VSb2 in I4/mcm; r2SCAN; volume per atom: 20.0 Å^3/atom; vs measured: volume 20.18 Å³/atom (293 K, diffraction)
Zr$_2$HfS$_2$Se$_2$Te$_2$ in Cm; HSE06+D3(BJ); average DOS within approximately ±0.4 eV of the Fermi level: 0.134 states/eV per atom; excess enthalpy over a mechanical mixture of C2/m Hf$_3$S$_2$Se$_2$Te$_2$ and C2/m Zr$_3$S$_2$Se$_2$Te$_2$: -3.806 meV per atom
BiTiTe$_2$ in P$\bar{6}$m2; HSE06; computed bandgap: 0.00 eV
Zn2SeTe in P4/mmm; MS2; average DOS within approximately ±0.2 eV of the Fermi level: 0.365 states/eV per atom; Fermi velocity averaged over the Fermi surface: 5.670 10⁵ m/s
AuSbSe$_2$ in R$\bar{3}$m; PBEsol; bulk elastic modulus: 84 GPa
AlMo in P4/mmm; AM05; wavenumber of the lowest-lying optical phonon at the Brillouin zone centre (negative if imaginary): 206.5 cm-1
Ni$_3$CoFe$_2$ in P2/m; PET-OMat-S (machine-learned potential); volume per atom: 11.1 Å^3/atom
rock-salt ZrC, ε = +2% along [111], all other strain components zero; HSEsol; computed bandgap: 0.00 eV